First-principles data

LDA run on WSTe in Pm, uniaxial strain ∥ [010]: -3% finished: density of states within about 0.4 eV of the Fermi level = 0.298 states/eV per atom
SCAN run on PtNiGe3 in P3m1 (remark: doubtful: it includes the strain energy of another functional's geometry) finished: energy of formation = -0.21 eV per atom
PBEsol run on MnAu2 in I4/mmm (remark: doubtful) finished: lattice constant c = 8.698 Å, longest distance from Mn to its first shell of neighbours = 2.953 Å [experiment: a = 3.37, c = 8.78 Å (MoSi2 type)]
PBE run on HfZrO4 in I41/a, +0.5% uniaxial strain along [001] finished: mean transverse strain = -0.047 %
r2SCAN run on Pr2O3 in P-3m1 finished: net moment = 0.80 μB per atom
LDA run on ScHf5 in P-62m finished: density of states within about 0.2 eV of the Fermi level = 0.703 states/eV per atom
r2SCAN run on ordered Hf0.75Zr0.25O2 in Amm2, under biaxial strain of -0.8% in the (100) plane finished: theoretical band gap = 4.94 eV
PET-MAD-S 1.6 (machine-learned potential) run on B2 RuAl in Pm-3m, +1.5% biaxial strain in the (111) plane finished: volume = 13.5 Å³ per atom [experiment: unstrained RuAl (Pm-3m): volume 13.39 Å³/atom (diffraction)]